SrCl2 [#58] by GGA-PBEsol → unit-cell parameter a 6.616 Å, unit cell dimension b 6.650 Å, c-axis lattice parameter 4.445 Å
AgTi [#129], (110) surface plane, thickness t = 6.0 Å by r²SCAN (remark: doubtful: it includes the strain energy of another functional's geometry) → E_surf 1.8 J/m²
HfZrSi2 [#11], Ga-on-Si substitution (next to 3 Hf, 2 Si and 4 Zr), substituted fraction x = 1/16 by r²SCAN → electronic density of states near the Fermi level (within about 0.4 eV) 0.277 states/eV per atom
Pd2GeSi [#31], (100) surface plane, thickness t = 3.5 Å by PET-OMAD-S (machine-learned potential) → E_surf 1.3 J/m²
MoTiSr2O6 [#87] by GGA-PBEsol → electronic density of states near the Fermi level (within about 0.4 eV) 0.309 states/eV per atom
rock-salt PbSe [#225], (001) surface plane, thickness t = 12.4 Å by WC (remark: doubtful: it includes the strain energy of another functional's geometry) → E_surf 0.2 J/m²
Mo2WS6, neutral S vacancy defect in a sheet, supercell size: 36 atoms, reference: pure elements by GGA-PBE (remark: doubtful: it includes the strain energy of another functional's geometry) → formation enthalpy 2.5 eV
TiHfSi [#63], (001) surface plane, thickness t = 8.6 Å by GGA-PBE → electronic density of states near the Fermi level (within about 0.2 eV) 1.255 states/eV per atom
GeSiO4 [#20] by MACE-MPA-0 (machine-learned potential) → atomic volume 16 Å3/atom
SnGeTe2 [#12] by GGA-PBE (remark: doubtful: the gap is so narrow that the bands may be crossed or inverted) → calculated min. direct gap 0.113 eV
HfSeTe [#156], freestanding sheet, layer count 2 by PBE+D3(BJ) (remark: doubtful) → electron work function 4.8 eV
CaMgAsBr [Pmm2], neutral As vacancy, 32-atom cell by LDA (remark: doubtful: a missing or small moment may come from starting with too little spin, or none) → net spin magnetisation per cell 0.000 μ_B, max. atomic spin moment ms 0.000 μ_B
beta-ZrNCl, neutral Cl vacancy defect, supercell size: 24 atoms, reference: pure elements by SCAN (remark: doubtful: it includes the strain energy of another functional's geometry) → formation enthalpy 3.9 eV
bcc Ta by GGA-PBEsol → atomic volume 18 Å3/atom [expt.: volume = 18.01 Å³/atom (diffraction)]
ScIn3O6 [R3], neutral Sc-on-In antisite (site 2 of 3), 30-atom cell, from the pure elements by PET-OMat-S (machine-learned potential) → formation enthalpy -4.9 eV
L11 CuNi, (10-10) surface plane, thickness t = 5.7 Å by r²SCAN → electron work function 4.8 eV